formula; symmetry; system; functional; remark; computed energy band gap [eV]; expt.
C; Fd-3m; -2.4% uniaxial strain along [111]; GFN1-xTB (tight binding); -; 5.83; unstrained C (diamond, Fd-3m): band gap 5.4 eV (0 K)
AgScMg₄; No. 123; -; GGA-PBEsol; -; 0.00; -
Nb3Au; Pm-3n; -1.5% biaxial strain in the (111) plane; r²SCAN; -; 0.00; unstrained Nb3Au (Pm-3n): band gap 0 eV (a metal, no gap)
La₂Y₂PSbBi₂; No. 10; (100)-plane biaxial strain: +2.4%; LDA; -; 0.00; -
AuTi₃N; No. 221; (001)-plane biaxial strain: +3%; r²SCAN; -; 0.00; -
Ag2InGaTe4; I-4; at 8 GPa; rev-vdW-DF2; -; 0.38; AgGa0.5In0.5Te2 (alloy, I-42d): band gap 1.16 eV (film, 295 K, optical absorption edge)
Ru2Ni4AlGe5; I4/mmm; -; optB88-vdW; -; 0.00; -
ZrK₂Cl₂I₄; No. 12; -; GW (G0W0 from PBEsol); -; 3.59; -
CdAgNaSiTe₄; No. 82; -; LDA; -; 0.86; -
Ag₂WNbTa₂; No. 65; -; HSE12s; -; 0.00; -
ZnCdSn2O6; R3; -; TASK; -; 2.51; -
RuFrF₆; No. 166; -; HSE03; -; 3.52; -
ZnMg₂S₃; No. 164; -; GGA-PBEsol; -; 1.53; -
orthorhombic WP₂; -; (100)-plane biaxial strain: +1%; HSEsol+SOC; -; 0.00; unstrained WP2 (Cmc21): band gap 0 eV (a metal, no gap)
P₄Se₃O₄; No. 38; -; HSE; doubtful: it relaxed to a cell whose proportions differ from the given one's by over 8%; 0.00; -
Zn2Ge2P2SbAs; P1; +1.6% biaxial strain in the (001) plane; DD-RSH-CAM+SOC; -; 0.95; -
V₂SnBaO₈; No. 164; -; HSE; -; 4.97; -
zinc-blende CdS; No. 216; [111] axis strained uniaxially by +1.5%; DD-r²SCANH; -; 2.38; unstrained CdS (sphalerite, F-43m): band gap 2.4 eV
HfZrAg2; P4mm; -; HSE; -; 0.00; -
NiCuRu₂; No. 25; in the unit cell of Ru₂PtNi; HSE12s+SOC; -; 0.00; -
Al3NPAs; Imm2; -1% uniaxial strain along [010]; r²SCAN; -; 0.73; -
In₃NAsSb; No. 156; [1-100] axis strained uniaxially by -0.5%; HSE; -; 0.00; -
Na2PbGeCl6; R3; -; GGA-PBEsol; -; 2.83; -
TiMo₂S₃Se₃; No. 146; -; PBEsol+SOC; -; 0.00; -
NaCs₂AsBr₆; No. 225; -; DD-PBE0; -; 4.08; -
Al₇Ru; No. 10; -; optB88-vdW; -; 0.00; -
Au2ZrP2; P-3m1; -; WC; -; 0.00; -
ZrRb₂ClI₄Br; No. 107; -; HSE; -; 2.78; -
perovskite KMgF3; Pm-3m; -; HSE; -; 9.59; -
BaYCuS3; Cmcm; +2.25% shear strain between [001] and [010]; r²SCAN+D3(BJ); -; 1.39; -
CuAu-ordered InGaP2; P-4m2; +1% uniaxial strain along [001]; DD-r²SCANH; -; 1.77; unstrained In0.5Ga0.5P (alloy): band gap 1.99 eV (13 K, direct)
B20 CrGe; P213; -; LDA; -; 0.00; -